{"compound": "tetragonal AlNaSi", "space_group": "P4/nmm, No. 129", "measured": "volume = 21.03 Å³/atom (diffraction)", "method": "r2SCAN", "mean atomic volume [Å³/atom]": 20.6}
{"compound": "monoclinic Ni3RhRu", "space_group": "Cm, No. 8", "method": "PBEsol", "DOS within ~0.4 eV of EF [states/eV per atom]": 1.460}
{"compound": "In2PAs", "space_group": "Pmn21", "system": "Ge substituting for In (next to 4 As), 1 in 16", "method": "r2SCAN", "remark": "doubtful: the moment doesn't fit the electron count, so bands are partly filled on this k-mesh", "net spin magnetic moment per cell [μ_B]": 0.777, "max. atomic spin moment ms [μ_B]": 0.081}
{"compound": "chalcopyrite GaAgTe2", "system": "zirconium atom occupying a silver lattice site, site fraction 1/8", "method": "r²SCAN+rVV10", "ΔE_sub [eV]": 0.91}
{"compound": "monoclinic Cu2ThBa2Se5", "space_group": "C2/m, No. 12", "system": "(010)-oriented surface, 8.4 Å slab", "method": "HSE06", "calculated energy band gap [eV]": 2.01}
{"compound": "YGeBi", "space_group": "Cmcm", "system": "neutral Y vacancy, 30-atom cell", "method": "HSE06", "DOS within ~0.4 eV of EF [states/eV per atom]": 0.312}
{"compound": "monoclinic Pb7S2Se2Te3", "space_group": "C2/m, No. 12", "system": "neutral lead vacancy (site 1 of 4), 42-atom supercell, elemental reference states", "method": "PBEsol", "formation energy [eV]": 2.12}
{"compound": "orthorhombic PdMo2Hf3", "space_group": "Cmmm, No. 65", "system": "(010)-oriented surface, 13.7 Å slab", "method": "r2SCAN", "mean nearest-neighbor separation [Å]": 2.788, "slab thickness d between the centres of the outermost atoms [Å]": 11.45, "shortest interatomic distance [Å]": 2.774}
{"compound": "ReGaSi", "space_group": "P4/nmm", "system": "(110) surface, 6.7 Å film", "method": "vdW-DF-C09", "remark": "doubtful: it includes the strain energy of another functional's geometry", "specific surface energy [J m⁻²]": 2.46}
{"compound": "tetragonal Al4Zn3Ba", "space_group": "P4/mmm, No. 123", "method": "rMS-RPBEl", "remark": "doubtful", "DOS within ~0.4 eV of EF [states/eV per atom]": 0.340}
{"compound": "orthorhombic Ni2Pd4Ge2Si", "space_group": "Amm2, No. 38", "system": "neutral palladium-on-silicon antisite, 36-atom supercell, elemental reference states", "method": "PET-OMat-S (machine-learned potential)", "formation energy [eV]": 3.43}
{"compound": "tetragonal Sr2H2BrI", "space_group": "P4mm, No. 99", "system": "tellurium atom occupying a bromine lattice site, site fraction 1/4", "method": "HSE06", "calculated largest gap near EF [eV]": 2.533, "calculated HOMO-LUMO energy gap ΔEHL [eV]": 0.991, "net spin magnetic moment per cell [μ_B]": 1, "max. atomic spin moment ms [μ_B]": 0.626}
{"compound": "Pt2Mo", "system": "film with its surfaces parallel to the (001) planes, thickness ≈ 12 Å, Au substituted for the outermost Pt", "method": "r2SCAN", "DOS within ~0.2 eV of EF [states/eV per atom]": 0.737}
{"compound": "rhombohedral CrRbSe2", "space_group": "R3m, No. 160", "method": "HSE06", "calculated energy band gap [eV]": 1.64}
{"compound": "hexagonal Pt3Ru3MoTa", "space_group": "P-6m2, No. 187", "system": "silver atom occupying a ruthenium lattice site, site fraction 1/9", "method": "PBEsol", "ΔE_sub [eV]": 1.04}
{"compound": "Mg3Zn3S5Se", "space_group": "Cm", "system": "neutral Zn-on-Mg antisite (next to 4 S), 36-atom cell", "method": "PBEsol", "calculated largest gap near EF [eV]": 2.350, "calculated HOMO-LUMO energy gap ΔEHL [eV]": 2.350}
{"compound": "orthorhombic ordered LaGa0.5Al2.5", "space_group": "Amm2, No. 38", "system": "(010)-oriented surface, 6.6 Å slab", "method": "N12", "remark": "doubtful: it includes the strain energy of another functional's geometry", "specific surface energy [J m⁻²]": 1.39}
{"compound": "tetragonal Zn2PdZr3", "space_group": "P4/mmm, No. 123", "system": "(101)-oriented surface, 12.5 Å slab", "method": "r2SCAN", "DOS within ~0.2 eV of EF [states/eV per atom]": 0.788}
{"compound": "NbCrN", "space_group": "P4/nmm", "method": "BLYP", "DOS within ~0.4 eV of EF [states/eV per atom]": 0.397}
{"compound": "GeSi6C", "space_group": "R3m", "system": "(11-20) surface, 9.2 Å film", "method": "PET-OMat-S (machine-learned potential)", "specific surface energy [J m⁻²]": 1.17}
{"compound": "HgGaTeI", "system": "neutral Hg-on-I antisite in a sheet, 36-atom cell", "method": "HSE06", "calculated largest gap near EF [eV]": 2.344, "calculated HOMO-LUMO energy gap ΔEHL [eV]": 0.000}
{"compound": "cubic Zn2Ti3N", "space_group": "P4132, No. 213", "system": "(001)-oriented surface, 10.1 Å slab", "method": "PBEsol", "specific surface energy [J m⁻²]": 2.39}
{"compound": "K3CaHP2O8", "space_group": "C2/m", "system": "neutral He interstitial, 30-atom cell, from the pure elements", "method": "r²SCAN+D4", "remark": "doubtful", "formation energy [eV]": 0.34}
{"compound": "tetragonal Co9ThSi2", "space_group": "I41/amd, No. 141", "system": "aluminum atom occupying a cobalt lattice site (10-fold site), site fraction 1/18", "method": "r2SCAN", "DOS within ~0.4 eV of EF [states/eV per atom]": 0.915, "DOS spin polarization near EF [%]": -44.75, "net spin magnetic moment per cell [μ_B]": 21.95, "max. atomic spin moment ms [μ_B]": 1.603}